First-principles data

Task: estimate the PET-OMAD-S (machine-learned potential) result for triclinic ordered Sn<sub>0.1</sub>Ge<sub>0.1</sub>Si<sub>0.8</sub> in P1.
Answer: volume 21 Å³ per atom

Q: What does PBEsol give for orthorhombic Ga<sub>3</sub>P<sub>2</sub>Sb in Imm2?
A: The volume is 23 Å³ per atom.

Task: estimate the PET-OMat-S (machine-learned potential) result for tetragonal ordered Ga<sub>0.5</sub>Al<sub>0.5</sub>P in P-4m2.
Answer: volume 21 Å³ per atom

Task: estimate the PBE+D3 result for rhombohedral GaLu<sub>2</sub>InO<sub>6</sub> in R3.
Answer: volume 13 Å³ per atom

Q: What does MACE-MPA-0 (machine-learned potential) give for orthorhombic In<sub>3</sub>Ga<sub>3</sub>P<sub>2</sub>As<sub>4</sub> in C222?
A: The volume is 26 Å³ per atom.

Q: What does PBEsol give for PbNbO3 in Pm-3m?
A: The volume is 13 Å³ per atom.

Task: estimate the PET-MAD-S 1.6 (machine-learned potential) result for HfWO5 in Pm.
Answer: volume 13 Å³ per atom

Task: estimate the MACE-MPA-0+D3(BJ) (machine-learned potential) result for Rb2LiFeF6 in P-3m1.
Answer: volume 16 Å³ per atom
When Rb2LiFeF6 (R-3m) is measured, the volume is 14.37 Å³/atom (diffraction).

Q: What does PBE give for monoclinic In<sub>3</sub>Al<sub>3</sub>AsP<sub>2</sub>Bi<sub>3</sub> in Cm?
A: The volume is 30 Å³ per atom.

Q: What does MACE-MPA-0 (machine-learned potential) give for tetragonal CrZrN<sub>2</sub> in P4/mmm?
A: The volume is 11 Å³ per atom.

Q: What does SevenNet-l3i5 (machine-learned potential) give for tetragonal tungsten silicide in I4/mmm?
A: The volume is 14 Å³ per atom.
As measured, it has a volume of 13.48 Å³/atom (diffraction).

Task: estimate the PBE result for Mo3W3CoIr in R3.
Answer: volume 15 Å³ per atom